{"formula": "HgB4O7", "sg": "Pmn21", "case": "Al substituting for B (site 2 of 2), 1 in 16", "xc": "DFT-HSE06", "calculated widest gap near the Fermi level [eV]": 3.727, "calculated gap between filled and empty levels [eV]": 3.464}
{"formula": "Ag4Si2SeSTe4", "sg": "Cm", "xc": "DFT-HSE06", "volume [Å³/atom]": 27.8}
{"formula": "rhombohedral PtAu8Ag6", "sg": "#148", "case": "point defect Ag_Au^0 (next to 6 Ag and 7 Au), supercell of 30 atoms", "xc": "DFT-r2SCAN", "mean outward shift of the defect site's first shell of neighbours [Å]": -0.006, "largest shift of a host atom [Å]": 0.022}
{"formula": "antiperovskite Ni3ZnC", "case": "point defect Li_Zn, site fraction 1/8", "xc": "DFT (LDA)", "density of states within about 0.4 eV of the Fermi level [states/eV per atom]": 0.618}
{"formula": "monoclinic MgZn2V2O8", "sg": "#12", "xc": "r2SCAN+D3(BJ)-ATM", "formation energy [eV/atom]": -2.37}
{"formula": "BaSrMgIn", "sg": "F-43m", "case": "(110) surface, 11.7 Å film", "xc": "vdW-DF", "density of states within about 0.2 eV of the Fermi level [states/eV per atom]": 0.709}
{"formula": "monoclinic Ta3Nb2Se4", "sg": "#8", "xc": "DFT (LDA)", "remark": "doubtful: it includes the strain energy of another functional's geometry", "energy of mixing from Nb5Se4 and Ta5Se4 in the I4/m structure [meV/atom]": 12.76}
{"formula": "cubic MgRuNiGa", "sg": "#216", "case": "point defect Ni_Ga^0, supercell of 32 atoms", "xc": "DFT (LDA)", "density of states within about 0.4 eV of the Fermi level [states/eV per atom]": 0.615}
{"formula": "tetragonal Nb5Fe4Si4", "sg": "#87", "case": "point defect Nb_Fe^0, supercell of 26 atoms", "xc": "DFT-HSE06", "density of states within about 0.4 eV of the Fermi level [states/eV per atom]": 0.373}
{"formula": "Ta3Nb2VC6", "sg": "C2/m", "case": "neutral C vacancy (site 2 of 2), 36-atom cell", "xc": "DFT-PBEsol", "density of states within about 0.4 eV of the Fermi level [states/eV per atom]": 0.410}
{"formula": "orthorhombic Li3Ta2NbCo3Al3", "sg": "#44", "xc": "DFT-HSE06", "calculated band gap [eV]": 1.26}
{"formula": "rhombohedral ZnSb2Te", "sg": "#160", "case": "point defect Se_Te, site fraction 1/7", "xc": "rVV10", "substitution energy [eV]": -0.37}
{"formula": "A15 Nb3Si", "sg": "Pm-3n", "case": "Sb substituting for Si, 1 in 8", "xc": "SG4", "density of states within about 0.4 eV of the Fermi level [states/eV per atom]": 1.051}
{"formula": "rhombohedral Hf2NbCr2N5", "sg": "#160", "xc": "DFT-PBEsol", "density of states within about 0.4 eV of the Fermi level [states/eV per atom]": 0.422, "spin polarisation near the Fermi level [%]": 12.05, "largest spin moment on one atom [μB]": 2.066}
{"formula": "MgMnRhPt", "case": "(110) film, about 9 Å thick, with Zn for the outermost Mg", "xc": "HISS", "calculated band gap [eV]": 0.00}
{"formula": "tetragonal TiPt2Al (110)", "sg": "#123", "case": "6.0 Å thin film", "xc": "r2SCAN+SOC", "remark": "doubtful", "density of states within about 0.2 eV of the Fermi level [states/eV per atom]": 0.791}
{"formula": "Ca2N2S", "sg": "C2/c", "case": "(010) surface, 7.7 Å film", "xc": "DFT (LDA)", "work function [eV]": 3.26}
{"formula": "cubic Hf4Ru7Si6", "sg": "#229", "case": "point defect V_Ru^0 (6-fold site), supercell of 34 atoms", "xc": "WC", "density of states within about 0.4 eV of the Fermi level [states/eV per atom]": 0.710}
{"formula": "rhombohedral ordered In0.25Ga0.75As0.25Sb0.75", "sg": "#160", "xc": "DFT-PBEsol", "elastic constant C33 [GPa]": 104.0, "elastic constant C44 [GPa]": 25.02, "Poisson's ratio (Hill average)": 0.275, "Vickers hardness (empirical estimate) [GPa]": 4.088, "longitudinal speed of sound in a polycrystal [km/s]": 3.964, "transverse speed of sound in a polycrystal [km/s]": 2.207}
{"formula": "orthorhombic Hf3CSb", "sg": "#63", "xc": "DFT-r2SCAN", "volume [Å³/atom]": 18.0}
{"formula": "Ni2SiO4", "sg": "Fd-3m", "case": "As substituting for Si, 1 in 8", "xc": "PBEsol+DMFT", "largest lasting moment of a d shell in the paramagnet [μB]": 1.881, "largest instantaneous moment of a d shell [μB]": 1.912}
{"formula": "CuBiSe2", "sg": "Pnma", "case": "As substituting for Se (4-fold site), 1 in 16", "xc": "r2SCAN+SOC", "calculated gap between filled and empty levels [eV]": 0.000}
{"formula": "tetragonal Rb2PdH4", "sg": "#139", "xc": "SevenNet-l3i5 (machine-learned potential)", "volume [Å³/atom]": 22.1, "lab value": "Rb2PdH4 (P42/mnm): volume 20.60 Å³/atom (diffraction)"}
{"formula": "orthorhombic Ba2AuSn3", "sg": "#69", "case": "point defect Pt_Au, site fraction 1/4", "xc": "optB88-vdW", "substitution energy [eV]": -0.20}